Calculated properties

PtAg₃ (Pm-3m); HSE06 (remark: doubtful: the k-mesh, or the interpolation on it, may be too coarse); density of states within about 0.2 eV of the Fermi energy 0.251 states/eV per atom; Fermi velocity averaged over the Fermi surface 11.45 10⁵ m/s
TaWB (P4/mbm); HISS; bulk modulus 317 GPa
RbKHgSb (P-3m1); PET-OMAD-S (machine-learned potential); min. optical phonon freq. at Γ (imag. as negative) 24.45 cm^-1
La5Bi4Sb (Immm); r2SCAN; theoretical density 7.504 g cm⁻³; ⟨dNN⟩ 3.310 Å; lattice parameter a 4.695 Å; cell length b 6.637 Å; cell parameter along the c axis 23.46 Å; mean bond length between the Bi site and its 6 nearest neighbours 3.324 Å
EuCuSF (P4/nmm), +2% uniaxial strain along [001]; HSE06; magnetization M 1.75 μB/atom
Fe₆CoMn₂Ni₃ (P4mm); r2SCAN (remark: doubtful: it includes the strain energy of another functional's geometry); E_form 0.14 eV per atom
FeMg₅Cd (Ama2); SevenNet-l3i5 (machine-learned potential) (remark: not the ground state); min. optical phonon freq. at Γ (imag. as negative) 44.39 cm^-1
Ti₄NbN₅ (I4/mmm); HSE06; calculated band gap 0.00 eV
Ti₂Co₃Al (P4/mmm), -1.5% biaxial strain in the (001) plane; PBEsol+DMFT; calculated band gap 0.00 eV
Y₂SiCrO₈ (I-4); r2SCAN; volume 11.4 Å³/atom
inverse spinel Mg₂TiO₄ (Imma), +3% biaxial strain in the (001) plane, other dimensions held; B3LYP; calculated band gap 4.52 eV
Cd₅ZnS₃Se₃ (P3m1), -2.25% biaxial strain in the (10-10) plane; AM05; average electron effective mass 0.11 m_0
C₂H₂Cl₄ (P2₁/c), at 1 GPa; HSE06+D3(BJ); calculated band gap 6.59 eV
Pb₅SO₈ (P2₁/c), +2% biaxial strain in the (001) plane, other dimensions held; PBEsol; strain energy Es 2.887 meV/atom; average in-plane stress (tensile positive) 1.193 GPa
BaSeP₂O₈ (C2/m), -4.5% biaxial strain in the (001) plane, other dimensions held; BLYP+D3; calculated minimum direct energy gap 3.060 eV
AgNa₂AsS₄ (Pmn2₁); mBJ (remark: doubtful); hole conductivity effective mass (directional harmonic mean) 1.736 m_0
ZnInGaSe₂Te₂ (C2); r2SCAN; hole conductivity effective mass (directional harmonic mean) 0.278 m_0; G_VRH 20.42 GPa; polycrystalline Young's modulus (Hill) 51.42 GPa; νH 0.259; polycrystalline P-wave velocity 3.419 km s⁻¹
BaO4 (P2/m); rev-vdW-DF2 (remark: doubtful: the cell isn't fully relaxed); density of states within about 0.2 eV of the Fermi energy 0.783 states/eV per atom
Pb4SSe2Te (C2/m), +0.75% biaxial strain in the (001) plane; r2SCAN (remark: doubtful); hole conductivity effective mass (directional harmonic mean) 0.153 m_0
SnSi₈C (R3m); LDA; E_form 0.30 eV per atom
Ti₅N₄ (R-3m); r2SCAN; volume 10.5 Å³/atom
L12 AlCo₃, spins 120° order; WC; density of states within about 0.2 eV of the Fermi energy 1.774 states/eV per atom; Fermi velocity averaged over the Fermi surface 1.761 10⁵ m/s; maximum atom-resolved spin moment 0.055 Bohr magnetons; energy relative to the state initialized with parallel spins 54.14 meV per Co atom
NaHf₂Cl₆ (P-31m); SevenNet-0 (machine-learned potential); volume 24.6 Å³/atom
CoPtNi₃Al₅ (I4mm), +3% biaxial strain in the (001) plane; r2SCAN; density of states within about 0.4 eV of the Fermi energy 0.509 states/eV per atom; strain energy Es 6.419 meV/atom; average in-plane stress (tensile positive) 2.972 GPa
Pt₄S (P-42₁c); HSE06 (remark: doubtful: it includes the strain energy of another functional's geometry); E_form 0.02 eV per atom
La₄InGa₃O₁₂ (P-1); r2SCAN; volume 12.4 Å³/atom
C13H16Ru (P212121), at 8 GPa; HISS (remark: doubtful); hole conductivity effective mass (directional harmonic mean) 4.240 m_0
tetragonal Mo₅Si₃; PET-OMat-S (machine-learned potential); volume 14.4 Å³/atom; vs measured: volume 14.17 Å³/atom (diffraction)
scheelite-type LuVO₄, +0.75% shear strain between [001] and [100]; r2SCAN; ⟨dNN⟩ 1.824 Å; shortest V–X distance (X in the first shell) 1.728 Å; largest V–ligand distance in the first coordination shell 1.730 Å
C₁₂H₁₂Cl₄N₂Ni (P-1), on the lattice of C12H12Cl4N2Pd; vdW-DF3-opt2; average electron effective mass 1.03 m_0
GdSF (P4/nmm); TASK; maximum atom-resolved spin moment 6.769 Bohr magnetons
Cr₃Ni (Cmmm); SevenNet-0 (machine-learned potential) (remark: doubtful: it relaxed to a cell whose proportions differ from the given one's by over 8%; without LO-TO splitting); highest phonon wavenumber at q = 0 (without LO–TO splitting) 317 cm^-1